As measured, PbSe (Fm-3m) has a volume of 28.45 Å³/atom (120 K, diffraction). GFN1-xTB (tight binding) gives PbSe (Cmcm, no. 63) (remark: doubtful: it relaxed to a cell whose proportions differ from the given one's by over 8%) a volume of 26.0 Å³ per atom.
GGA-PBE gives a free-standing 2D crystal of WSe₂ a hole mass (harmonic mean over directions) of 0.443 m_e and a mean in-plane Young's modulus of the sheet of 115.5 N/m.
MACE-MPA-0 (machine-learned potential) gives FeCo₄ (I4/mmm, no. 139) (-2% axial strain in the [100] direction) an energy relative to the unstrained cell of 2.037 meV/atom and a uniaxial stress, positive in tension of -3.056 GPa.
Experiment gives unstrained W0.5Mo0.5S2 (alloy, P63/mmc) a band gap of 1.4 eV (photoluminescence at ambient conditions). PBE0@PBE gives ordered W₀.₅Mo₀.₅S₂ (P6̄m2, no. 187) (+2.4% [112̄0] uniaxial strain, lateral dimensions fixed) a theoretical band gap of 1.91 eV.
LDA gives a sheet of MoSeTe a work function of 4.91 eV.
GGA-PBE gives Fe₆ZnSi (P2/m, no. 10) (+1.6% [100] uniaxial strain, lateral dimensions fixed) a net magnetic moment of 1.68 μB per atom.
GGA-PBEsol predicts that ordered Ge₀.₂₅Si₀.₇₅O₂ (C2, no. 5) (-1.6% biaxial strain parallel to (100)) has a lattice constant a of 7.121 Å, a lattice constant b of 6.996 Å, a lattice constant c of 6.898 Å, a density of 2.753 g/cm³, a mean distance to the nearest neighbour of 1.634 Å and a shortest distance from Ge to its first shell of neighbours of 1.741 Å.
Experimentally, MoSi2 (I4/mmm) has a Young's modulus of 400 GPa (298 K). Experimentally, MoSi2 (tetragonal, I4/mmm) has a shear modulus of 166.5 GPa (about 96% dense, 6.041 g/cc). LDA predicts that β-MoSi2 (P6222) has a shear modulus (Hill average) of 162.7 GPa, a Young's modulus (Hill average) of 394.3 GPa, an elastic constant C11 of 446.7 GPa, an elastic constant C12 of 84.50 GPa, an elastic constant C13 of 134.9 GPa and an elastic constant C33 of 454.0 GPa.